* YLuAl₂O₆ [#164], +2% uniaxial strain along [1-100], other dimensions held: LDA calculated smallest direct gap 3.764 eV
* HgIn4P4Te [R3m]: HSE06 calculated smallest direct gap 0.334 eV
* SrSb₄O₆Br₂ [#139]: HISS+SOC calculated smallest direct gap 1.948 eV
* Cs₃Rb₂CuBiSb [#160], at 6 GPa: r²SCAN calculated smallest direct gap 1.448 eV
* InHF2 [P63/mmc]: mBJ calculated smallest direct gap 4.290 eV
* GaB₂As₃ [#44], on the lattice of GaB2P3: HSE06 calculated smallest direct gap 1.171 eV
* MgIn2Se4 [Fd-3m]: HSE06+D3 calculated smallest direct gap 1.921 eV, energy relative to the R-3m structure 26.74 meV/atom
* Ge9Sn [I-4], -0.8% biaxial strain in the (001) plane: HSE06 calculated smallest direct gap 0.625 eV; vs measured: Ge0.9Sn0.1 (alloy, Fd-3m): smallest direct gap 0.53 eV (film, 59 nm, 82 K, photovoltage spectroscopy)
* HfH₂S₂ [#12]: r²SCAN calculated smallest direct gap 2.411 eV
* SnHgZn2Te2Se2 [P1]: HSE06 calculated smallest direct gap 1.894 eV, hole mass (harmonic mean over directions) 0.556 m_e
* C₄₈H₂₆N₂₀ [#2], at 1.5 GPa: HSE06+D3(BJ) (remark: doubtful: the gap is so narrow that the bands may be crossed or inverted) calculated smallest direct gap 0.210 eV
* ZnCdVN3 [Cm], on the lattice of ZnCdTaN3: HSE06 calculated smallest direct gap 2.513 eV, median energy of the optical transitions 5.471 eV